Simulation summary

compound	space group	lab value	theory	cell volume per atom [Å³ per atom]
LaPrC4	P4/mmm, #123	-	r²SCAN	16.8
lithium hafnate	C2/c, #15	-	HSE06	10.0
NiIr5	P-6m2	-	r²SCAN+rVV10	13.6
HfGeTe4	Pmn21, #31	HfGeTe4 (Cmc21): volume = 29.03 Å³/atom (290 K, diffraction)	r²SCAN	33.1
dihafnium sulfide	P63/mmc, #194	-	r²SCAN	19.4
CaBeSiH	P4/nmm	-	r²SCAN	14.4
AlNCl4	C2/m	-	rev-vdW-DF2	24.0
Ca2VN3	C2/c	volume = 14.09 Å³/atom (293 K, diffraction)	r²SCAN+rVV10	13.8
Na4HgTlSb	R3m, #160	-	PBE	29.2
LiAuS2	P42/mmc	-	r²SCAN+rVV10	19.9
AlTeBr3Cl4	P213, #198	-	r²SCAN+D4	34.1
Ba2CdAs2	Ibam	Ba2CdAs2 (Cmc21): volume = 32.18 Å³/atom (150 K, diffraction)	r²SCAN+rVV10	32.3